Computed values

* CaF₂ (P6̄2m, No. 189): PBEsol lowest optical phonon at the zone centre (negative if imaginary) 71.90 cm⁻¹, mean electronic relative permittivity 2.510, long-wavelength refractive index (mean over directions) 1.584, birefringence (extraordinary less ordinary index) -0.017 [observed: CaF2 (Fm-3m): electronic permittivity = 2.04, refractive index = 1.43 (typical value), size of the birefringence = 0.0025 (evaporated film, from columnar microstructure, optic axis normal to film)]
* Ru₃Sn₂Si (Cmmm, No. 65): HSE06 formation energy -0.32 eV per atom
* BaFe2P2 (I4/mmm): LDA volume 16.9 Å³ per atom [observed: volume = 18.35 Å³/atom (diffraction)]
* LaTaAs (P4/nmm): MS-PBEl volume 22.6 Å³ per atom
* BeZn₂SSe₂ (Imm2, No. 44): PBEsol volume 19.5 Å³ per atom
* Cs₂LiRhCl₆ (P3̄m1, No. 164): PBEsol volume 26.4 Å³ per atom
* Ag2SnSe3 (Imm2): LDA volume 26.1 Å³ per atom
* HfPt₃S₈ (P3̄m1, No. 164), -1.5% biaxial strain parallel to (0001): HISS+SOC calculated band gap 1.35 eV
* NaLiAgBi (F-43m): PET-MAD-S 1.6 (machine-learned potential) bulk modulus 38 GPa
* B2 VRu (Pm-3m), +3% uniaxial strain along [111]: OFR2 density of states within about 0.2 eV of the Fermi level 1.643 states/eV per atom, mean Fermi velocity 2.954 10⁵ m/s, energy relative to the unstrained cell 9.444 meV/atom, uniaxial stress, positive in tension 7.552 GPa
* TaNb₇ (P4/mmm, No. 123), in the unit cell of TaW₇: r2SCAN (remark: without LO-TO splitting) highest zone-center phonon frequency 255 cm⁻¹
* KLi₂SbS₄ (I4̄2m, No. 121), sheared by +3% between the [110] and [001] axes: r2SCAN energy relative to the unstrained cell 1.093 meV/atom, shear stress 0.480 GPa
* Cd₂Zn₃SSe₄ (R3m, No. 160), -4.5% biaxial strain parallel to (112̄0): HSE06 calculated band gap 1.82 eV
* ScIn₂AlN₄ (R3m, No. 160): PBEsol mean electron effective mass 0.38 electron masses
* CsOsF6 (R-3m), +3.6% shear strain between [1-100] and [11-20]: MACE-MPA-0 (machine-learned potential) energy relative to the unstrained cell 0.646 meV/atom, shear stress 0.269 GPa
* LuHCl (R3̄m, No. 166): r2SCAN+D3(BJ) formation energy -1.62 eV per atom